| Compound | Symmetry | Case | Method | Remark | Result | expt. |
|---|---|---|---|---|---|---|
| Np2TaRh9 | P-3m1 | - | r²SCAN | doubtful | formation energy -0.57 eV per atom | - |
| ordered In0.375Ga0.625N | Pm | - | r²SCAN | - | lattice constant a 5.387 Å; lattice constant b 3.303 Å; lattice constant c 11.56 Å | - |
| SrScAgTe3 | P2_1/m | - | GGA-PBEsol | - | formation energy -1.13 eV per atom | - |
| Co2ZnSi | Cmmm | - | HSE12 | - | density of states within about 0.4 eV of the Fermi level 0.289 states/eV per atom | - |
| Sr2AlGeP | P21/m | - | MACE-MPA-0 (machine-learned potential) | - | bulk modulus 36 GPa | - |
| L10 CoPt | P4/mmm | Be incorporated on the Co sublattice, site fraction 1/16 | HSE | - | largest spin moment on one atom 2.429 μB | - |
| ordered Mg0.2Hg0.4Zn0.4Te | I-4m2 | (100)-oriented surface, slab thickness = 8.9 Å | HSE | - | mean distance to the nearest neighbour 2.686 Å; distance between the film's outermost nuclei 7.391 Å; shortest distance between two atoms 2.609 Å | - |
| ScAuAgGa | - | (110) thin film, around 9 Å in thickness | r²SCAN | - | work function 4.05 eV | - |
| NbAs | I4_1md | Pt incorporated on the As sublattice, site fraction 1/18 | HSE | doubtful: it includes the strain energy of another functional's geometry | substitution energy 2.92 eV | - |
| In5N4P | R3m | - | HSE12 | - | density of states within about 0.2 eV of the Fermi level 0.051 states/eV per atom | - |
| Sc2Pd2Sn | P4/mbm | (100)-oriented surface, slab thickness = 3.7 Å | MS1 | - | density of states within about 0.2 eV of the Fermi level 0.426 states/eV per atom | - |
| RbSb | P2_1/c | - | HSE | - | lattice constant a 7.504 Å; lattice constant b 7.203 Å; lattice constant c 13.99 Å | a = 7.357, b = 7.134, c = 13.793 Å (293 K, X-ray diffraction, on the paper's own axes) |
| Ni6Ge2Si | P-62m | Fe incorporated on the Ni sublattice (13-fold site), site fraction 1/18 | GGA-PBEsol | - | lattice constant a 6.474 Å; lattice constant c 2.795 Å; mean distance from the doped site to its 13 nearest neighbours 2.577 Å; change in volume per atom -0.039 % | - |
| InGa3TeSe3 | P3m1 | neutral In-on-Te antisite, 32-atom cell, from the pure elements | PET-OMat-S (machine-learned potential) | doubtful: it includes the strain energy of another functional's geometry | formation energy 2.08 eV | - |
| CaMnIrGe2 | I-4m2 | (100)-oriented surface, slab thickness = 4.0 Å | r2SCAN+rVV10 | - | work function 3.66 eV | - |
| Zr4C2SO | C2/m | - | vdW-DF2 | - | calculated band gap 0.00 eV | - |
| PdSiSe3 | C2/m | - | HSE | - | calculated band gap 1.85 eV | - |
| ScCu4ZnAl2 | P4/mmm | neutral Cu vacancy, 32-atom cell | r2SCAN-L | - | density of states within about 0.4 eV of the Fermi level 0.370 states/eV per atom | - |
| In5GaSe3S3 | Cm | two-dimensional structure, 1L | rVV10 | - | electron affinity 4.86 eV | - |
| ZnBi2O4 | C2/m | (010)-oriented surface, slab thickness = 5.1 Å | HSE12s+SOC | - | electron affinity 3.07 eV | - |
| InAsSnS | R3m | - | r²SCAN | - | lattice constant a 4.660 Å; lattice constant c 17.56 Å; density 5.137 g/cm³; mean distance to the nearest neighbour 2.646 Å; mean distance from As to its 4 nearest neighbours 2.745 Å | - |
| PdNiCu2 | R-3m | (11-20)-oriented surface, slab thickness = 7.8 Å | AM05 | - | density of states within about 0.2 eV of the Fermi level 0.977 states/eV per atom; spin polarisation near the Fermi level -44.85 %; largest spin moment on one atom 0.532 μB | - |
| Nb3V2CN4 | P3m1 | Bi incorporated on the Nb sublattice (site 1 of 3), site fraction 1/12 | GGA-PBEsol | - | substitution energy 7.10 eV | - |
| BiSbSSeTe | Pm | - | r2SCAN+D3(BJ) | - | formation energy -0.32 eV per atom | - |
| WPd2Ag | P4/mmm | (110)-oriented surface, slab thickness = 3.9 Å | EAM (force field) | - | surface energy 1.66 J/m² | - |
| MgPb2SSe2 | P3m1 | (11-20) surface, 6.1 Å film | sX-LDA | - | electron affinity 4.00 eV | - |
| VCo3Ni4 | I4/mmm | - | r²SCAN | doubtful | formation energy -0.07 eV per atom | - |
| La4IrPdTe2 | P2/m | neutral Te on the Ir site, calculated in a cell of 32 atoms | optB88-vdW | - | density of states within about 0.4 eV of the Fermi level 0.647 states/eV per atom | - |
| Mg2PdGa8 | P4/mmm | - | r²SCAN | - | lattice constant a 4.185 Å; lattice constant c 11.09 Å | - |
| Cu2CdGeS3Te | Cm | As incorporated on the S sublattice (site 1 of 2), site fraction 1/12 | r²SCAN | - | lattice constant a 8.084 Å; lattice constant b 7.939 Å; lattice constant c 6.733 Å; mean distance from the doped site to its 4 nearest neighbours 2.409 Å; change in volume per atom 0.843 % | - |
| V4Rh | C2/m | (001)-oriented surface, slab thickness = 13.1 Å | r²SCAN | - | surface energy 3.01 J/m² | - |
| ZrNiSi2 | Cmcm | Al incorporated on the Ni sublattice, site fraction 1/8 | BLYP | - | density of states within about 0.4 eV of the Fermi level 0.345 states/eV per atom | - |